Calculated properties

* L21 Co₂FeAl, dilute Cu dopant: r²SCAN heat of solution of Cu 0.04 eV, heat of solution of Cu at saturation 0.10 eV, change of volume by one atom of Cu 5.0 Å³, excess of the heat at saturation over that from the element 0.06 eV
* MgPdBr6 (P-31c), temperature: 300: Boltzmann equation in PET-MAD, on a structure that the potential relaxed and DFT didn't mean lattice thermal conductivity at 300 K by the Boltzmann equation in a learned potential 1.47 W/(m K), lattice thermal conductivity in its best direction at 300 K by the Boltzmann equation in a learned potential 2.03 W/(m K), lattice thermal conductivity in its worst direction at 300 K by the Boltzmann equation in a learned potential 0.35 W/(m K), ratio of the best direction's lattice thermal conductivity to the worst's at 300 K by the Boltzmann equation in a learned potential 5.89, mean lattice thermal conductivity with one isotope of each element at 300 K by the Boltzmann equation in a learned potential 1.48 W/(m K), mean width of the phonons, as a share of their frequency, at 300 K by the Boltzmann equation in a learned potential 1.55 %
* bismuth iron oxide Bi₄Fe₈O₁₉ (#10): r2SCAN+U formation energy -1.5 eV/atom
* Na2Ba9Sn3O4 (Cmmm), (010) surface: r²SCAN (remark: on (010), with the saddle 0.52 eV below the gas) barrier to splitting gaseous NH3 in r2SCAN 0.00 eV
* Hf₃Ta₂Si₆S (#59): r²SCAN shear modulus 99 GPa, Young's modulus 247 GPa
* nickel aluminum germanide Ni₄AlGe₃ (#146): a learned potential, on a structure that the potential relaxed and DFT didn't volume by a learned potential, on a structure that it relaxed and DFT didn't 12.40 Å³ per atom, formation energy by a learned potential, on a structure that it relaxed and DFT didn't -0.333 eV per atom, energy above rivals by a learned potential, on a structure that it relaxed and DFT didn't 80 meV per atom
* strontium calcium chromium oxide Sr₂CaCrO₆ (#14): r2SCAN+U volume 13 Å³/atom
* beta-Li₃TaO₄ (#15): HSE calculated least direct gap 6.31 eV, calculated band gap with spin-orbit coupling 6.21 eV [observed: smallest direct gap = 4.85 eV (diffuse reflectance)]
* manganese aluminum oxide MnAl₂O₅ (#15): HSE calculated band gap 3.1 eV
* gallium aluminum oxide Ga₄Al₂O₉ (#12): HSE06 with spin-orbit coupling where it matters, at 300 K density-of-states mass of the electrons in HSE06 0.32 mₑ
* magnesium manganese iron hydride MgMnFeH₆ (#216): harmonic phonons (r2SCAN, with PBEsol+U's Born charges) lowest optical phonon at Γ (negative if imaginary) by r2SCAN -174 cm⁻¹, highest phonon at Γ without the LO shift by r2SCAN 1950 cm⁻¹, lowest phonon among the waves that double the cell (negative if imaginary) by r2SCAN -75 cm⁻¹, most imaginary phonon (negative, or 0 if there is none) by r2SCAN -174 cm⁻¹, top of the phonon spectrum by r2SCAN 1979 cm⁻¹
* intermetallic Ti₂Cd₃Al (#63): r²SCAN magnetic moment 0.0 μB/atom
* manganese iron cobalt antimonide Mn₃FeCo₄Sb₂ (#166), (0001) face: r²SCAN surface energy 1.5 J/m2
* Co18Au20Ge3 (P3): r²SCAN formation energy 0.0 eV/atom
* intermetallic Ba₃Pt₇Ag₈(213̄1) slab (#189): r²SCAN surface energy 1.1 J/m2
* Ga14RhSiN16 (Cm): r²SCAN largest atomic moment 1.57 μB, magnetisation 0.00 T, lead of parallel spins over the best other order -3 meV per magnetic atom
* PdSb₃₂O₄₇ (#1): r2SCANh volume 17 Å³/atom
* platinum tin telluride PtSnTe (#61), pH: 7, window: potential: a Pourbaix diagram (r2SCAN, with tabulated energies of ions and oxides) driving force to decompose in water at pH 7 and 1.23 V 2.72 eV per atom, share of its atoms other than O and H that dissolve or leave as gas at pH 7 and 1.23 V 33 %, volume of the solids with oxygen that it turns into at pH 7 and 1.23 V, over its own 1.0, lowest potential at which it is stable in water of pH 7 -0.40 V, highest potential at which it is stable in water of pH 7 0.21 V
* Nb2GaSi3 (C2), (130) surface, slab: large: BEEF-vdW, on RPBE's structures adsorption energy of H by BEEF-vdW -0.28 eV
* Mg13TeS12 (C2/m): r²SCAN volume 18 Å³/atom
* Rb2MnGaN4 (P2/c): r²SCAN magnetic moment 0.0 μB/atom
* scandium vanadium oxide ScVO₄ (#13): r2SCAN+U density 4.34 g/cm³ [observed: ScVO4 (I41/amd): density = 3600 kg/m³]
* barium scandium titanium oxide Ba₄Sc₂Ti₂O₁₁ (#123): HSE calculated least direct gap 2.99 eV
* C40 TaSi₂(112̄0) slab: r²SCAN surface energy 2.3 J/m2
* Al₅P₃Te₃ (#9), substitutional vanadium on the Al site: derived from HSE06, and from the study of a defect (r2SCAN, against HSE06's band edges) distance of V's acceptor level from the nearer band edge 0.23 eV
* NiAl3Si2O10 (Pnn2): r²SCAN volume 11 Å³/atom
* K₄P₂O₆·4H₂O (#9): r²SCAN magnetic moment 0.0 μB/atom
* NbO-type ReN: r²SCAN bulk modulus 396 GPa
* lanthanum iron aluminum oxide La₂FeAlO₆ (#148): HSE calculated least direct gap 3.73 eV, density 6.61 g/cm³, energy above competing phases 20 meV/atom
* Tl₂Sc₆Sb₃Te₆(0001) slab (#162): GGA-PBEsol work function 3.9 eV
* copper zirconium oxide CuZrO₃ (#14), (210) face: r2SCAN+U+rVV10 surface energy 1.3 J/m2
* scandium gallium silicide Sc₂GaSi₂ (#127), (310) face: r²SCAN work function 3.9 eV